{"formula": "trigonal Ca2H3Br", "sg": "P-3m1", "case": "uniaxial [0001] strain of +0.8%", "xc": "HLE17", "computed Eg^dir [eV]": 2.993}
{"formula": "rhombohedral Lu4SrBa2O9", "sg": "R32", "xc": "r2SCAN", "computed Eg^dir [eV]": 3.575}
{"formula": "rhombohedral SrI2", "sg": "R-3m", "xc": "BEEF-vdW", "computed Eg^dir [eV]": 4.052}
{"formula": "SnZnSe2", "sg": "P63mc", "xc": "rev-vdW-DF2", "computed Eg^dir [eV]": 0.724}
{"formula": "monoclinic Ga3Al3S6TeSe2", "sg": "Cm", "case": "+1% (001) biaxial strain", "xc": "r2SCANh", "computed Eg^dir [eV]": 1.748}
{"formula": "tetragonal Tl2K3Br5", "sg": "I4/mmm", "xc": "HSEsol", "computed Eg^dir [eV]": 3.315}
{"formula": "CH4N2Te", "sg": "Pnma", "xc": "B3PW91", "computed Eg^dir [eV]": 4.054}
{"formula": "cubic CuSr2Sb", "sg": "Fm-3m", "xc": "HSE06", "computed Eg^dir [eV]": 0.601, "hole effective mass (harmonic mean over directions) [mₑ]": 0.104}
{"formula": "cubic SiBr4", "sg": "I-43m", "case": "at p = 0.5 GPa", "xc": "r2SCAN", "computed Eg^dir [eV]": 4.499}
{"formula": "tetragonal Ag4SF2", "sg": "I4/mmm", "xc": "revPBE0", "computed Eg^dir [eV]": 4.282}
{"formula": "C8H12S4", "sg": "P-1", "case": "at 1.5 GPa", "xc": "DD-RSH-CAM", "computed Eg^dir [eV]": 3.987}
{"formula": "tetragonal Bi4Pt4Zr2Hf", "sg": "I-42m", "case": "+2.25% [100]/[001] shear strain", "xc": "HSE06", "remark": "doubtful: two programs disagree under PBEsol", "computed Eg^dir [eV]": 1.087}
{"formula": "orthorhombic TiCaO3", "sg": "Amm2", "xc": "AM05", "computed Eg^dir [eV]": 2.781, "measured": "TiCaO3 (orthorhombic perovskite, Pnma): smallest direct gap 3.5 eV (Gamma-Gamma, approximate)"}
{"formula": "orthorhombic Zn4SnS3Se2", "sg": "Imm2", "xc": "HSE06", "computed Eg^dir [eV]": 1.883}
{"formula": "monoclinic AgScCa2S4", "sg": "P2/m", "case": "uniaxial [100] strain of +2.4%", "xc": "HSE06", "computed Eg^dir [eV]": 2.064, "hole effective mass (harmonic mean over directions) [mₑ]": 0.576, "strain-induced change in total energy [meV/atom]": 3.537, "uniaxial stress (+ tensile, − compressive) [GPa]": 2.320}
{"formula": "trigonal HgZnSSe", "sg": "P3m1", "xc": "HSE06", "computed Eg^dir [eV]": 1.227}
{"formula": "SnPtO4", "sg": "P2/m", "xc": "GW (G0W0 from r2SCAN)", "computed Eg^dir [eV]": 1.718}
{"formula": "hexagonal Xe", "sg": "P6_3/mmc", "xc": "HISS", "computed Eg^dir [eV]": 7.856, "measured": "Xe (solid, Fm-3m): band gap 9.3 eV (55 K)"}
{"formula": "monoclinic SbNSe", "sg": "P2_1/c", "case": "+1% (001) biaxial strain", "xc": "HSE06+D3(BJ)", "computed Eg^dir [eV]": 1.775}
{"formula": "triclinic C18H18Cl2N2O2", "sg": "P-1", "case": "-1% (010) biaxial strain", "xc": "B3PW91", "computed Eg^dir [eV]": 4.351}
{"formula": "monoclinic PbMg2SrTe4", "sg": "P2/m", "xc": "HSE06", "computed Eg^dir [eV]": 1.902}
{"formula": "orthorhombic HgCd3S4", "sg": "Amm2", "case": "-1.5% (010) biaxial strain", "xc": "mBJ", "computed Eg^dir [eV]": 2.061}
{"formula": "rhombohedral Hg3Cd2S5", "sg": "R3m", "case": "under uniaxial strain of +2.4% in the [1-100] direction, other dimensions fixed", "xc": "HSE06", "computed Eg^dir [eV]": 0.864, "strain-induced change in total energy [meV/atom]": 4.192, "uniaxial stress (+ tensile, − compressive) [GPa]": 2.138}
{"formula": "monoclinic Sb4S2Se3Te", "sg": "Pm", "xc": "HSE06+D3(BJ)", "computed Eg^dir [eV]": 0.534, "50th-percentile optical transition energy [eV]": 2.491}
{"formula": "tetragonal NbScO4", "sg": "P-4m2", "xc": "GW (G0W0 from r2SCAN)", "computed Eg^dir [eV]": 3.344, "measured": "NbScO4 (monoclinic wolframite-type, P2/c): band gap 4.8 eV (powder, UV-vis diffuse reflectance)"}
{"formula": "trigonal HfBaN2O8", "sg": "P-3", "xc": "HSE06", "computed Eg^dir [eV]": 6.074, "hole effective mass (harmonic mean over directions) [mₑ]": 1.820}
{"formula": "orthorhombic Sr3As2", "sg": "Fdd2", "xc": "TASK", "computed Eg^dir [eV]": 2.491}
{"formula": "triclinic C24H18NPS", "sg": "P-1", "xc": "RS-DDH", "computed Eg^dir [eV]": 4.934}
{"formula": "cubic Ge2TiSnO6", "sg": "Fm-3m", "xc": "WC", "computed Eg^dir [eV]": 1.812}
{"formula": "tetragonal Tl2NaKCl8", "sg": "I-4", "case": "uniaxial [100] strain of -2%", "xc": "HSE06", "computed Eg^dir [eV]": 3.466}
{"formula": "rhombohedral LiBa2O2F", "sg": "R-3m", "xc": "HSE06", "computed Eg^dir [eV]": 4.936}
{"formula": "Bi3GaS3Te3", "sg": "Pm", "case": "+2.4% biaxial strain in the (001) plane", "xc": "r2SCANh", "computed Eg^dir [eV]": 1.226, "50th-percentile optical transition energy [eV]": 3.528}